Calculated properties

When CaSc$_{3}$Ru$_{2}$ in #123 is calculated with r2SCAN, the volume per atom is 21.2 Å^3/atom.
We ran r2SCAN on Mn$_{2}$Cu$_{2}$Al$_{3}$ in #65 and found that its volume per atom is 13.5 Å^3/atom.
We ran r2SCAN on TiSnF$_{6}$ in #15 and found that its volume per atom is 14.7 Å^3/atom.
We ran r2SCAN on CaRh$_{2}$As$_{2}$ in #129 and found that its volume per atom is 17.9 Å^3/atom.
We ran r2SCAN on LaYCu$_{3}$ in #63 and found that its volume per atom is 21.1 Å^3/atom.
When Ba$_{4}$PbSeBr$_{2}$ in #10 is calculated with r²SCAN+rVV10, the volume per atom is 39.7 Å^3/atom.
When SrIrAs$_{2}$ in #166 is calculated with r2SCAN, the volume per atom is 21.1 Å^3/atom.
When Nb2Co3Ir3 in P-6m2 is calculated with r2SCAN, the volume per atom is 13.8 Å^3/atom.
When YTaC$_{2}$ in #166 is calculated with r2SCAN, the volume per atom is 13.2 Å^3/atom.
When Ba$_{3}$Ga$_{4}$ in #71 is calculated with r2SCAN, the volume per atom is 32.7 Å^3/atom.
When K$_{4}$CuMg$_{3}$F$_{12}$ in #139 is calculated with r²SCAN+U, the volume per atom is 12.8 Å^3/atom.
We ran r2SCAN on Ba$_{2}$PdAl$_{4}$Si$_{3}$ in #115 and found that its volume per atom is 21.5 Å^3/atom.
When Sr$_{3}$CoTi$_{2}$O$_{9}$ in #164 is calculated with r²SCAN+U, the volume per atom is 11.5 Å^3/atom.
When ScNi4P3 in P4/mmm is calculated with r2SCAN, the volume per atom is 12.4 Å^3/atom.
When LiBa2NpS6 in C2/m is calculated with r²SCAN+rVV10, the volume per atom is 24.3 Å^3/atom.
We ran r²SCAN+U on SrVO3 in P-1 and found that its volume per atom is 14.4 Å^3/atom. In experiments on SrVO3 (Pm-3m), the volume is 11.33 Å³/atom (diffraction).